At the r2SCAN level, K2HfTeO6 (R3) (no spin) shows a density of 5.09 g/cm³ and a cohesive energy of 4.97 eV/atom.
According to r2SCAN, Al3 Mn4 Ti2 (P-3m1, no. 164) (no spin) has a shear modulus of 75.6 GPa and a Young's modulus of 199 GPa.
According to r2SCAN, GdPdZn (Pnma) has an energy of formation of -0.72 eV per atom.
According to r2SCAN, LiLa2SbO6 (P21/c) has a net moment of 0.00 μB per atom.
At the r2SCAN level, Fe7 Ni5 (P4/mmm, no. 123) shows a net moment of 1.93 μB per atom.
At the r2SCAN level, cristobalite-type germanium dioxide (P4<sub>1</sub>2<sub>1</sub>2, no. 92) shows a volume of 14.7 Å³ per atom. Measurements on GeO2 (P42/mnm) find a volume of 9.21 Å³/atom (diffraction).
At the r²SCAN+rVV10 level, Bi2 Ca3 O1 (Cmcm, no. 63) shows a shear modulus of 26 GPa and a Young's modulus of 65 GPa.
At the r2SCAN level, Br4 Mg1 Na2 (Cmmm, no. 65) shows a bulk modulus of 17 GPa.
At the r²SCAN+U+rVV10 level, Mg2 O3 V1 (Immm, no. 71) shows a largest atomic moment of 2.17 μB, a magnetisation of 0.00 T and a lead of parallel spins over the best other order of -180 meV per magnetic atom.
At the r²SCAN+U level, olivine lithium cobalt arsenate shows a net moment of 0.00 μB per atom.
At the the RPA on formation and cohesion (on r²SCAN's orbitals) level, N1 Ti1 V1 (P4/nmm, no. 129) (remark: from hcp Ti) shows a formation energy by the RPA of -1.21 eV per atom.
According to r2SCAN, spinel LiTi<sub>2</sub>O<sub>4</sub> has an energy of formation of -3.10 eV per atom.
According to r2SCAN, La1 Ru1 Si3 (I4mm, no. 107) (remark: the crystal is unstable) has an energy to give off solid La of 1.79 eV per La atom.
At the r2SCAN level, the (331) facet of Cu1 Mn1 Ti2 (Fm-3m, no. 225) (no spin) shows a surface energy of 2.37 J/m².
According to HSE06, Ga2 Ge1 O5 (P2<sub>1</sub>/c, no. 14) has a calculated least direct gap of 4.52 eV.
At the HSE06+D3 level, Bi2 Ge2 Se5 (P-3m1, no. 164) shows a calculated least direct gap of 0.56 eV, a calculated band gap with spin-orbit coupling of 0.12 eV, a density of 7.19 g/cm³ and an energy above competing phases of 31 meV/atom.